Simulation summary

DFT (LDA) gives fluorite CdF2 [Fm-3m] (-1.6% biaxial strain in the (001) plane) an energy relative to the unstrained cell of 4.810 meV/atom and a mean in-plane stress, positive in tension of -3.509 GPa. DFT-PBEsol predicts that Al1 As1 (-1.5% biaxial strain parallel to (001)) has a shear modulus (Hill average) of 39.71 GPa, a Young's modulus (Hill average) of 101.6 GPa, an energy relative to the unstrained cell of 3.600 meV/atom, a mean in-plane stress, positive in tension of -1.704 GPa and a Poisson's ratio (Hill average) of 0.279. As measured, unstrained Al1 As1 (F-43m) has a shear modulus of 44 GPa and a Young's modulus of 116 GPa. As measured, unstrained Al1 As1 (zincblende, F-43m) has a Poisson's ratio of 0.3. DFT-r2SCAN predicts that B1 ZrC (remark: without LO-TO splitting) has a highest zone-center phonon of 405 cm⁻¹. Measurements on it find a zone-centre TO phonon of 13 THz, or 434 cm⁻¹ (zone-centre optical mode, TO and LO not distinguished). DFT-PBEsol predicts that MgCu2 [Fd-3m] has a bulk modulus of 105 GPa. In the lab, it shows a bulk modulus of 87.99 GPa (298 K, adiabatic). DFT-PBEsol predicts that rock-salt ScP has a density of states within about 0.2 eV of the Fermi level of 0.131 states/eV per atom, a shear modulus (Hill average) of 67.18 GPa, a Young's modulus (Hill average) of 166.0 GPa, an elastic constant C11 of 241.8 GPa, an elastic constant C12 of 35.89 GPa and an elastic constant C44 of 50.13 GPa. WC predicts that ordered Si0.5Sn0.5 [Imm2, No. 44] has a volume of 28.3 Å³ per atom. GW (G₀W₀@PBEsol) predicts that fluorite-type BaF2 (under an applied pressure of 4 GPa) has a calculated band gap of 9.96 eV. Experimentally, BaF2 (cubic fluorite, Fm-3m) at ambient pressure has a band gap of 11.0 eV. GLLB-SC gives CdZnSSe [P3m1] a calculated smallest direct gap of 2.344 eV. As measured, Cd0.5Zn0.5S0.5Se0.5 (wurtzite, P63mc) has a band gap of 2.43 eV (film, 300 K, optical transmission).